SnGeO4 [#14] by GGA-PBEsol => average distance from Sn to its 6 nearest neighbors 2.094 angstrom
AlGaNAs [#156] by GGA-PBEsol => ΔEf -0.38 eV atom⁻¹
carbon [#166], atomically thin sheet, 3 ML by rev-vdW-DF2 => cleaving energy 0.34 J/m^2
HfPtSi [F-43m], neutral Pt vacancy, 24-atom cell by PBE0@PBE => theoretical width of the largest electronic gap close to EF 1.358 eV, theoretical energy of the lowest unoccupied state relative to the highest occupied state 1.358 eV
Hf5CN4 [#166] by LDA => electronic density of states near the Fermi level (within about 0.4 eV) 0.266 states/eV per atom
aluminium antimonide [#216], point defect Zn_Al, 1 in every 16 substituted by GGA-PBEsol => ΔE_sub 0.52 eV
GeSiO4 [#20] by GGA-PBE => ΔEf -2.20 eV atom⁻¹
titanium(III) nitride [#139], point defect Sn_Ti, +2.25% (001) epitaxial strain, dopant fraction 1/16 by GGA-PBE => electronic density of states near the Fermi level (within about 0.4 eV) 0.407 states/eV per atom
CaInAlO4 [R3m] by GGA-PBEsol => lowest zone-centre optic mode frequency (negative when imaginary) 86.73 cm⁻¹
WPt3 [I4/mmm] by GGA-PBE => average volume per atom 15.5 Å^3/atom
Zr3CN [#161] by GGA-PBEsol => electronic density of states near the Fermi level (within about 0.4 eV) 0.610 states/eV per atom
GeSi3 [#63] by SevenNet-0 (machine-learned potential) => average volume per atom 21.1 Å^3/atom
hafnium(IV) sulfide [#186], atomically thin sheet, 4 ML by PBE+D3(BJ) (remark: doubtful) => ionization potential (IP) 6.21 eV
W2MoReS8, neutral point defect V_S (next to 1 Mo, 1 Re and 1 W) in a sheet, 36-atom host supercell by GGA-PBEsol => out-of-plane distance between the outermost atoms 3.191 angstrom, mean outward relaxation of the nearest neighbours around the defect -0.013 angstrom, maximum atomic displacement in the host lattice 0.186 angstrom
(11-20)-oriented Pb5S2Se2Te surface [#166], 8.6 Å thick layer by HSE03 => E_vac − E_CBM 3.44 eV
WSiC2 [#156] by GGA-PBE => electronic density of states near the Fermi level (within about 0.4 eV) 0.331 states/eV per atom
CaLi4N2 [#141] by GGA-PBEsol => average volume per atom 12.6 Å^3/atom
ZrHf3 [#25] by r2SCAN+SOC => electronic density of states near the Fermi level (within about 0.4 eV) 0.827 states/eV per atom
Al4RuMo [#65], point defect Pb_Al (next to 9 Al, 2 Mo and 3 Ru), 1 in every 24 substituted by MACE-MPA-0 (machine-learned potential) => ΔE_sub 2.32 eV
Ga2Sc2Mg [#127] by GGA-PBEsol => lattice constant a 7.249 angstrom, lattice parameter c 3.704 angstrom; vs observed: a = 7.158, c = 3.917 Å (293 K, diffraction)
WMo3S4Te4 [P3m1] by rev-vdW-DF2 => lattice constant a 3.344 angstrom, lattice parameter c 26.54 angstrom
(11-20)-oriented HfSiC2 surface [#160], 8.3 Å thick layer by LDA => E_vac − E_CBM 3.38 eV
PbSnS2, sheet by GGA-PBEsol => theoretical bandgap energy 1.21 eV
(010)-oriented brookite titanium(IV) oxide surface, 9.3 Å thick layer by GGA-PBE => mean nearest-neighbour (NN) spacing 1.851 angstrom, film thickness measured between the outermost atomic centers 8.894 angstrom, shortest interatomic distance d_min 1.792 angstrom